calcite-type MnCO3: theory against experiment

Curie-Weiss temperature: calculated: r²SCAN+U -49 K; r²SCAN+U fit to orders -49 K | experiment: -64.5 K; -40 K
Formation energy: calculated: MS2 -1.522 eV/atom; DFT-PBE -1.413 eV/atom; r²SCANh -1.815 eV/atom; DFT (LDA) -1.56 eV/atom; DFT-r2SCAN -1.742 eV/atom; DFT-HSE06 -1.746 eV/atom; vdW-DF2 -1.605 eV/atom; optB86b-vdW -1.539 eV/atom; r²SCAN+U -1.855 eV/atom; PET-OMATPES (a learned potential that was trained on r²SCAN), at its own relaxed structure and not DFT's -1.73 eV/atom; PBE0 -1.755 eV/atom; vdW-DF-cx -1.491 eV/atom; BLYP -1.46 eV/atom; DFT-PBEsol -1.432 eV/atom | experiment: -211.1 kcal/mol, or -1.831 eV/atom (formation enthalpy, 298 K, precipitated); -892.9 kJ/mol, or -1.851 eV/atom (formation enthalpy, rhodochrosite, 298.15 K); -892 kJ/mol, or -1.85 eV/atom (formation enthalpy, 298.15 K, Holland-Powell assessment of calorimetry and phase equilibria)
C12: calculated: DFT-PBEsol 90.9 GPa; SCAN 96 GPa; DFT-r2SCAN 91.4 GPa; PBE0 90.3 GPa; LAK 92.3 GPa; revPBE 74.9 GPa; B3LYP 86.7 GPa; DFT-HSE06 89.7 GPa; DFT-PBE 80.7 GPa; r²SCAN0 97.8 GPa; vdW-DF3-opt2 88.3 GPa; PBE+U 80 GPa; DFT (LDA) 97.4 GPa; vdW-DF2 78.4 GPa | experiment: 93 GPa (Brillouin scattering)